Computed values

PBEsol+SOC gives Hg<sub>2</sub>U (P6/mmm) a magnetic moment of 1.0 Bohr magnetons per atom.
GGA-PBEsol predicts that NaC9H7O7 (P-1) (remark: without LO-TO splitting) has a highest optical phonon frequency at Γ of 3360 cm^-1.
GGA-PBEsol predicts that ZrPbIn<sub>2</sub>O<sub>6</sub> (R3) (lattice parameters set to Sc<sub>2</sub>PbZrO<sub>6</sub> values) has a median photon energy hν for optical transitions of 6.592 eV.
PBEsol+DMFT gives Nb2FeIr (P4/mmm) a largest persistent d-electron local moment in the paramagnet of 0.879 Bohr magnetons, a max. d-shell μ<sub>inst</sub> of 1.966 Bohr magnetons and a quasiparticle mass renormalisation of 1.621.
HSE06 gives InRu<sub>4</sub>Nb<sub>3</sub> (R-3m) (+1.5% equibiaxial strain in (0001)) an electronic DOS in a window of about ±0.2 eV centered on the Fermi energy of 0.739 states/eV per atom, a strain-induced change in total energy of 9.123 meV per atom and a mean in-plane stress σ<sub>∥</sub> (positive = tensile) of 5.826 GPa.
rev-vdW-DF2 predicts that SiGeSb<sub>2</sub>Se<sub>6</sub> (R-3) (R-3 ordering, 0% unlike pairs) has a ΔH<sub>f</sub> of -0.3 eV/atom.
r2SCAN+D3(BJ) predicts that SbO2IF8 (P21/c) (remark: doubtful) has an a-axis length of 5.522 Å, a length of lattice vector b of 9.799 Å and a lattice parameter c of 12.35 Å. In the lab, it shows a = 5.72, b = 9.96, c = 12.56 Å (single crystal, single-crystal X-ray diffraction, on the paper's own axes).
PET-MAD-S 1.6 (machine-learned potential) predicts that Cu<sub>2</sub>Pt<sub>3</sub>Rh<sub>2</sub> (R3m) (pressurized to 8 GPa) has a cell volume per atom of 13 Å³/atom.